Calculated properties

According to MACE-MPA-0 (machine-learned potential), HfNbSi$_2$C$_4$ (P3m1) has a second-order elastic constant C$_{44}$ of 18.76 GPa and an isotropic Poisson ratio (VRH) of 0.374.
According to PET-OMat-S (machine-learned potential), KCdSb (P6$_3$/mmc) has a second-order elastic constant C$_{44}$ of 7.53 GPa, an isotropic Poisson ratio (VRH) of 0.234, a v$_L$ (polycrystal) of 2.987 km/s, an aggregate shear-wave velocity V$_S$ of 1.761 km/s and a Debye temperature derived from elastic moduli of 175.1 K. When KCdSb (tetragonal, P4/nmm) is measured, the longitudinal speed of sound is 2.688 km/s (ceramic, 300 K, ultrasonic echometer) and the transverse speed of sound is 1.565 km/s (ceramic, 300 K, ultrasonic echometer).
At the SevenNet-l3i5 (machine-learned potential) level, Ta2Mo3C2N3 (P3m1) shows a second-order elastic constant C$_{44}$ of 108.6 GPa, an isotropic Poisson ratio (VRH) of 0.317, a v$_L$ (polycrystal) of 6.349 km/s, an aggregate shear-wave velocity V$_S$ of 3.290 km/s and a Debye temperature derived from elastic moduli of 499.0 K.
At the r2SCAN meta-GGA level, MgScPtAg (F$\bar{4}$3m) shows a second-order elastic constant C$_{44}$ of 52.78 GPa, an isotropic Poisson ratio (VRH) of 0.345, a v$_L$ (polycrystal) of 4.295 km/s, an aggregate shear-wave velocity V$_S$ of 2.087 km/s and a Debye temperature derived from elastic moduli of 268.5 K.
At the PET-OMat-S (machine-learned potential) level, LiAlC$_2$O$_6$ (R$\bar{3}$) shows a second-order elastic constant C$_{44}$ of 20.23 GPa, an isotropic Poisson ratio (VRH) of 0.239, a v$_L$ (polycrystal) of 7.043 km/s, an aggregate shear-wave velocity V$_S$ of 4.126 km/s and a Debye temperature derived from elastic moduli of 654.5 K.
At the PET-OMat-S (machine-learned potential) level, InGa$_5$P$_5$Sb (P3m1) shows a second-order elastic constant C$_{44}$ of 32.43 GPa, an isotropic Poisson ratio (VRH) of 0.263, an empirical-model Hv of 5.449 GPa, a v$_L$ (polycrystal) of 5.045 km/s, an aggregate shear-wave velocity V$_S$ of 2.860 km/s and a Debye temperature derived from elastic moduli of 331.9 K.
According to PET-OMAD-S (machine-learned potential), In5P2As2Sb (I-4m2) has a second-order elastic constant C$_{44}$ of 33.28 GPa, an isotropic Poisson ratio (VRH) of 0.303, an empirical-model Hv of 3.728 GPa, a v$_L$ (polycrystal) of 4.047 km/s, an aggregate shear-wave velocity V$_S$ of 2.151 km/s and a Debye temperature derived from elastic moduli of 235.0 K.
At the DFT (PBEsol) level, KCu$_2$BiCl$_6$ (R$\bar{3}$) shows a second-order elastic constant C$_{44}$ of 4.54 GPa, an isotropic Poisson ratio (VRH) of 0.381, a v$_L$ (polycrystal) of 2.532 km/s, an aggregate shear-wave velocity V$_S$ of 1.112 km/s and a Debye temperature derived from elastic moduli of 122.2 K.